DFT results

PBE gives gray As [R-3m] a volume per atom of 23 A^3/atom. In the lab, it shows a volume of 21.53 Å³/atom (diffraction).